According to revPBE, the (010) surface of Ga2AlN3 [Imm2] (19.1 Å film) has an ionization potential of 5.72 eV. At the HSE06@PBE level, hexagonal CsCdBr3 shows a calculated band gap of 4.01 eV. Experiment gives CsCdBr3 (P63/mmc) an optical gap of 4.1 eV (experimental value quoted from earlier work). At the PBE level, the wurtzite InP(10-10) surface (film thickness 14.5 Å) shows an ionization potential of 5.15 eV. In experiments on InP (F-43m), the ionisation energy is 5.85 eV. According to PBEsol, the (10-10) surface of Mg2PtSi [P63/mmc] (3.7 Å film) has a surface energy of 1.39 J/m². According to PBEsol, a neutral silicon-on-magnesium antisite in MgSiO3 perovskite (40-atom cell, chemical potentials of the pure elements) has a defect formation energy of 5.73 eV. According to LDA, the (001) surface of NiH [Fm-3m] (7.3 Å film) has a work function of 5.24 eV. At the LDA level, monoclinic YSc3In2P6 [C2/m, monoclinic] shows a density of states within about 0.4 eV of the Fermi level of 0.226 states/eV per atom. According to PBEsol, orthorhombic TiCrSi2 [Imm2, orthorhombic] (remark: without LO-TO splitting) has a top optical phonon of 473 cm⁻¹. At the rev-vdW-DF2 level, a neutral tellurium vacancy defect (site 1 of 7) in trigonal GeBiSb3Te7 [P3m1, trigonal] (36-atom cell, chemical potentials of the pure elements) shows a defect formation energy of 1.61 eV. At the r2SCAN level, a neutral silicon-on-germanium antisite (site 1 of 2) in tetragonal SiGe5N8 [I-4, tetragonal] (28-atom cell, chemical potentials of the pure elements) (remark: doubtful: it includes the strain energy of another functional's geometry) shows a defect formation energy of -2.41 eV. At the PBEsol level, a neutral tin-on-germanium antisite (next to 1 Si and 3 Sn) in monoclinic Sn3Ge2Si11 [Cm, monoclinic] (48-atom cell, chemical potentials of the pure elements) (remark: doubtful: it includes the strain energy of another functional's geometry) shows a defect formation energy of 0.42 eV. At the SevenNet-l3i5+D3(BJ) (machine-learned potential) level, monoclinic BiSb3Se4Te2 [Pm, monoclinic] shows a bulk modulus of 37 GPa.